DFT results

Crystal & Space group & Case & expt. & Functional & Result \\
\hline
cubic Ba2CoMoO6 & Fm-3m, No. 225 & - & - & r²SCAN+U & rigidity modulus 68 GPa; Young's modulus E 176 GPa \\
orthorhombic perovskite lanthanum indate & - & - & - & r²SCAN+rVV10 & rigidity modulus 61 GPa; Young's modulus E 163 GPa \\
tetragonal SnSi9 & I-4m2, No. 119 & - & - & r²SCAN+rVV10 & rigidity modulus 61 GPa; Young's modulus E 149 GPa \\
triclinic BaPbAl4O2(BO3)4 & P-1, No. 2 & - & - & r2SCAN meta-GGA & formation energy with respect to competing phases 63 meV per atom \\
SrEr2Te4 & R-3m & element: Te & - & r²SCAN+rVV10 & formation energy of a surface Te vacancy 3.92 eV \\
Ni8O7 & P-3m1 & - & - & r2SCAN meta-GGA & magnetic moment 0.00 μ_B/atom \\
monoclinic Al4SnO8 & C2/m, No. 12 & - & - & r2SCAN meta-GGA & B0 166 GPa \\
cubic VFeOsAl & F-43m, No. 216 & Va(Al)^0, Al-rich conditions & - & r2SCAN meta-GGA & formation enthalpy 4.02 eV \\
triclinic MgSc8In22TcS48 & P1, No. 1 & - & - & HSE06 hybrid DFT & calculated E_gap 1.95 eV \\
SrCuAs & P63/mmc & - & - & HSE06 hybrid DFT & calculated smallest valence-to-conduction band separation at the same k-point 0.89 eV; calculated band gap with SOC 0.47 eV \\
V2WRe4Al & I4/mmm & - & - & r2SCAN meta-GGA & B0 302 GPa \\
cubic Ca7CdO8 & Fm-3m, No. 225 & - & - & r2SCAN meta-GGA & self-trapped hole (STH) binding energy 0.44 eV; hole polaron level above the VBM 1.10 eV \\
tetragonal KPtGa6 & P4/mmm, No. 123 & (101) surface plane & - & r²SCAN+rVV10 & work function 3.25 eV \\
orthorhombic Ti5AlSn3 & Pnma, No. 62 & - & - & r2SCAN meta-GGA & mass density 6.08 g cm⁻³; atomization energy per atom 4.45 eV/atom; DOS at EF 0.56 per eV per atom \\
monoclinic NiWO4 (nickel tungstate) & P2/c, No. 13 & - & volume 10.65 Å³/atom (diffraction) & r²SCAN+rVV10 & volume 10.5 Å3/atom \\
triclinic Ca4Y2WO8F4 & P-1, No. 2 & - & - & HSE06 hybrid DFT & calculated smallest valence-to-conduction band separation at the same k-point 5.05 eV; calculated band gap with SOC 4.93 eV \\
tetragonal BaSr2Fe2O6 & I4/mmm, No. 139 & - & - & r²SCAN+U & enthalpy of formation -2.50 eV/atom \\
YAg8Al4 & I4/mmm & - & - & r2SCAN meta-GGA & rigidity modulus 37 GPa; Young's modulus E 99 GPa \\
tetragonal CsAl7O2N6 & I-4m2, No. 119 & - & - & HSE06 hybrid DFT & calculated E_gap 3.85 eV \\
Zn2Mo3O8 & P63mc & - & band gap 1.75 eV (polar hexagonal A2Mo3O8 (kamiokite type), single crystal, optical transmittance) & G0W0 with the Bethe-Salpeter equation (from r²SCAN) & calculated G0W0+BSE optical gap 2.04 eV; energy of the lowest-lying direct excitonic state at the G₀W₀+BSE level 2.05 eV; calculated binding energy of the exciton associated with the optical gap 0.89 eV \\
Mo3Al2C & P4132 & - & - & r2SCAN meta-GGA & magnetic moment 0.00 μ_B/atom \\
Ni3GaSi5 & Imm2 & - & - & r2SCAN meta-GGA & magnetic moment 0.00 μ_B/atom \\
Ga2BAs3 & P42/mnm & - & - & r2SCAN meta-GGA & B0 82 GPa \\
hexagonal Ba7I2F12 & P-6, No. 174 & (21-30) surface plane & - & r2SCAN meta-GGA & surface energy σ 0.44 J m-2 \\
monoclinic TaO(AsO4) & C2/c, No. 15 & - & - & HSE06 hybrid DFT & calculated smallest valence-to-conduction band separation at the same k-point 5.35 eV \\
monoclinic SrSiN2 & C2/c, No. 15 & - & - & r2SCAN meta-GGA & mass density 4.63 g cm⁻³; formation energy with respect to competing phases 41 meV per atom; atomization energy per atom 5.36 eV/atom \\
hexagonal B2O3 (boron trioxide) & P63/m, No. 176 & - & B2O3 (Cmc21): bulk modulus 169 GPa (powder, synchrotron X-ray diffraction in a diamond anvil cell) & r2SCAN meta-GGA & B0 31 GPa \\
cubic TeO2 (tellurium dioxide) & Ia-3, No. 206 & carriers: electrons & - & HSE06 with spin-orbit coupling where it matters, over all directions & effective mass of electrons 0.42 m0 \\
monoclinic BaMg3Ga2Ge2O10Cl2 & C2, No. 5 & - & - & a search for surface states (r²SCAN) & calculated portion of the bandgap spanned by surface states 0.24 eV; calculated extent of occupied surface states into the band gap 0.24 eV; calculated energy depth to which empty surface states extend into the bandgap 0.00 eV \\
Ba3PoS2 & P63/mmc & neutral S vacancy, S-rich & - & r²SCAN+rVV10 & formation enthalpy 5.28 eV \\
Cu3AsTe4 & I-42m & - & - & HSE06 hybrid DFT & calculated E_gap 0.00 eV \\
YIn2(PO4)3 & Imma & (010) surface & - & r2SCAN meta-GGA & surface energy σ 0.67 J m-2 \\